{"compound": "Sc1 Te1", "space_group": "#129", "system": "neutral native Te interstitial (Te_i), 32-atom supercell", "method": "r2SCAN", "maximum change in position of a host atom [angstrom]": 0.831}
{"compound": "Ba3 Ca1 Mg2", "space_group": "#123", "system": "(101)-oriented surface, 8.2 Å slab", "method": "r²SCAN+SOC", "vacuum work function [eV]": 2.56}
{"compound": "Al1 In1 N8 Sc6", "space_group": "#111", "system": "neutral Sc vacancy (V_Sc) (site 2 of 3), 32 atoms per supercell, pure elements as reference", "method": "r2SCAN", "remark": "doubtful: the cell, or its vacuum, may be too small for this result", "E_form [eV]": 9.54}
{"compound": "Fe1 Sb1 Zr1", "space_group": "#186", "system": "(10-10)-oriented surface, 11.2 Å slab", "method": "PBEsol", "DOS within ~0.2 eV of EF [states/eV per atom]": 0.968, "spin polarization ratio near the Fermi energy [%]": -19.07, "largest local spin magnetic moment μ_spin [μB]": 2.472}
{"compound": "Pd6Sn2Si", "system": "(10-10) film, about 12 Å thick (on the ordered crystal's own axes)", "method": "HISS+SOC", "vacuum work function [eV]": 4.68}
{"compound": "Al2 Fe1 Mg1 Rh4", "space_group": "#123", "method": "PBEsol+DMFT", "largest paramagnetic-state d-shell local moment at long times [μB]": 2.998, "largest instantaneous d-shell moment m_inst [μB]": 3.131}
{"compound": "C3 Hf2 Nb4", "space_group": "#12", "method": "PBEsol", "D_calc [g cm⁻³]": 9.782, "avg. NN distance rNN [angstrom]": 2.178, "lattice parameter a [angstrom]": 5.377, "lattice parameter b [angstrom]": 9.598, "lattice parameter c [angstrom]": 5.067, "lattice parameter β (conventional cell) [deg]": 96.90}
{"compound": "Ti3Ni4", "space_group": "R-3", "system": "Rh substituting for Ti, 1 in 12", "method": "TM", "DOS within ~0.4 eV of EF [states/eV per atom]": 0.834}
{"compound": "Ag1 I2 Tl1", "space_group": "#140", "system": "neutral interstitial Li atom (Li_i), 32 atoms per supercell, pure elements as reference", "method": "HSE06", "remark": "doubtful: it includes the strain energy of another functional's geometry", "E_form [eV]": 0.01}
{"compound": "Ge2 Si2 Ta1 W1", "space_group": "#123", "system": "(110)-oriented surface, 6.9 Å slab", "method": "HSE12s+SOC", "vacuum work function [eV]": 4.32}
{"compound": "Mg1 Zr1", "space_group": "#129", "system": "(100)-oriented surface, 9.2 Å slab", "method": "HSE06", "calculated electronic band gap [eV]": 0.00}
{"compound": "Tl2ReCl2Br4", "space_group": "C2/m", "system": "(001) surface, 17.7 Å film", "method": "PBEsol", "remark": "not the ground state", "VBM depth below vacuum [eV]": 5.40}
{"compound": "Cs2LiPO4", "space_group": "Cmc21", "system": "neutral H interstitial, 32-atom cell", "method": "HSE06", "total spin magnetic moment of the cell [μB]": 1}
{"compound": "Al1 Cu1 Ni1 Zr1", "space_group": "#216", "method": "rev-vdW-DF2", "DOS within ~0.4 eV of EF [states/eV per atom]": 0.466}
{"compound": "Cr1 V1", "space_group": "#227", "method": "MS-B86bl", "DOS within ~0.2 eV of EF [states/eV per atom]": 0.959, "average Fermi velocity [10⁵ m/s]": 4.463}
{"compound": "Ba1 O3 Sn1", "space_group": "#62", "method": "PBEsol", "atomic volume [Å³/atom]": 18.0, "experiment": "Ba1 O3 Sn1 (Pm-3m): volume = 13.87 Å³/atom (diffraction)"}
{"compound": "Au1 Ni3 Zr8", "space_group": "#21", "system": "substitutional Pt impurity at the Ni site (Pt_Ni) (site 1 of 3), on 1 of 9 sublattice sites", "method": "OFR2", "remark": "doubtful: it includes the strain energy of another functional's geometry", "substitutional energy [eV]": -1.48}
{"compound": "Al", "system": "(10-11) surface slab, thickness ~11 Å, Cu replacing the outermost Al atoms", "method": "HSE06", "DOS within ~0.2 eV of EF [states/eV per atom]": 0.322}
{"compound": "TiPd9Te2", "space_group": "P4/mmm", "system": "neutral Te vacancy, 24-atom cell, from the pure elements", "method": "optB88-vdW", "remark": "doubtful: it includes the strain energy of another functional's geometry", "E_form [eV]": 1.32}
{"compound": "Al4 Pd1 Si1", "space_group": "#141", "method": "PBEsol", "DOS within ~0.4 eV of EF [states/eV per atom]": 0.285}
{"compound": "Ba2CoB2O6", "space_group": "C2/m", "system": "(100) surface, 12.5 Å film", "method": "HSE06", "remark": "not the ground state; doubtful", "calculated electronic band gap [eV]": 3.95}
{"compound": "CaCuIn", "space_group": "P-62m", "system": "(10-10) surface, 19.1 Å film", "method": "r²SCAN+SOC", "remark": "doubtful", "DOS within ~0.2 eV of EF [states/eV per atom]": 0.515}
{"compound": "VPtB", "space_group": "Cmcm", "system": "(001) surface, 10.2 Å film", "method": "PBEsol", "surface energy [J/m2]": 3.16}
{"compound": "Bi2 Ge3 Te6", "space_group": "#8", "method": "HSE06", "DOS within ~0.4 eV of EF [states/eV per atom]": 0.194}
{"compound": "Bi1 Sb1 Se1 Te2", "space_group": "#8", "system": "nanosheet, 2 layers thick", "method": "rev-vdW-DF2", "remark": "doubtful", "CBM depth below vacuum [eV]": 5.29}
{"compound": "Cr1 Ge2 O8 V1", "space_group": "#44", "method": "PBEsol+DMFT", "largest paramagnetic-state d-shell local moment at long times [μB]": 2.888, "largest instantaneous d-shell moment m_inst [μB]": 3.071}
{"compound": "Ge1 Hf6 Sn2", "space_group": "#189", "system": "(10-10)-oriented surface, 19.6 Å slab", "method": "PBEsol", "vacuum work function [eV]": 4.06}
{"compound": "Cl3 Ti1", "space_group": "#15", "system": "neutral Cl vacancy (V_Cl) (site 3 of 3), 32-atom supercell", "method": "HSE06+D3(BJ)", "calculated width of the largest electronic gap close to EF [eV]": 0.907, "calculated energy gap between occupied and unoccupied states [eV]": 0.907, "total spin magnetic moment of the cell [μB]": 9, "largest local spin magnetic moment μ_spin [μB]": 1.215}
{"compound": "Se2 Si1", "space_group": "#14", "system": "substitutional Re impurity at the Si site (Re_Si) (site 2 of 2), on 1 of 8 sublattice sites", "method": "HSE06+D3(BJ)", "remark": "doubtful: this method may have relaxed the cell to another structure than the given one", "substitutional energy [eV]": 2.57}
{"compound": "Al2 Ge2 Sr3", "system": "(010) surface slab, slab thickness of about 7 Å", "method": "r2SCAN", "DOS within ~0.2 eV of EF [states/eV per atom]": 0.563}
{"compound": "lithium niobate-type MgTiO3", "method": "HSE06", "calculated width of the largest electronic gap close to EF [eV]": 5.039, "calculated energy gap between occupied and unoccupied states [eV]": 5.039, "experiment": "MgTiO3 (R-3): band gap = 3.7 eV (298 K)"}
{"compound": "Hg5Se3Te2", "space_group": "Imm2", "system": "(100) surface, 8.9 Å film", "method": "r²SCAN+D4", "remark": "doubtful: the cells may differ in a second way, such as a distortion that only some of them made, so their differences needn't come from the stated change", "VBM depth below vacuum [eV]": 5.34}